Calculated properties

PdIn2, (010) slab, t_film ≈ 7 Å, surface ∥ parent {100}_tet, Ga replacing the outermost In by LDA (remark: doubtful) -> mean density of states in a window of roughly ±0.2 eV centred on EF 0.375 states/eV per atom
Na2Bi2Se3S in Imm2 by SevenNet-l3i5 (machine-learned potential) -> E_f -0.71 eV per atom
KSbO3 in R-3, (11-20) surface, 5.4 Å film by PBE -> conduction band minimum below the vacuum level 3.39 eV
CsSb2S4 in P-1 by PBE -> a 6.726 Å, b lattice parameter 7.069 Å, c-axis length 9.806 Å, D_calc 3.752 g/cc, mean nearest-neighbor separation 2.556 Å, average bond length from Cs to its 9 closest atoms 3.712 Å [experiment: a = 6.367 Å (experimental cell quoted from ICSD, on the paper's own axes)]
Ga3PO7 in R3m, neutral O vacancy (3-fold site), 33-atom cell by r2SCAN -> mean radial displacement of the defect's first coordination shell (positive outward) 0.031 Å, largest atomic shift in the host crystal 0.693 Å
HfTi2VO8 in Cmmm, neutral missing Ti atom, 24 atoms per supercell, pure elements as reference by PBEsol -> ΔEf 10.81 eV
Ti3IrSi4 in Pmc21 by PBE -> a 3.798 Å, b lattice parameter 9.768 Å, c-axis length 6.275 Å
Zr2CN in R-3m by LDA (remark: doubtful: it includes the strain energy of another functional's geometry) -> E_f -1.63 eV per atom
In (indium) in Im-3m, (110) surface plane, film thickness 5.4 Å by optB88-vdW (remark: doubtful) -> mean density of states in a window of roughly ±0.2 eV centred on EF 0.734 states/eV per atom
RbCd4As3 in R-3m, Cs dopant on a Rb site, on 1 of 4 sublattice sites by PBEsol -> mean density of states in a window of roughly ±0.4 eV centred on EF 0.083 states/eV per atom
Tl2SrPbI6 in C2/m by PBEsol -> calculated VBM–CBM gap 2.24 eV
NaLiAg2Cl4 in Pmm2, Cd substituting for Li, 1 in 4 by PBE (remark: doubtful: it includes the strain energy of another functional's geometry) -> energy of substitution 3.06 eV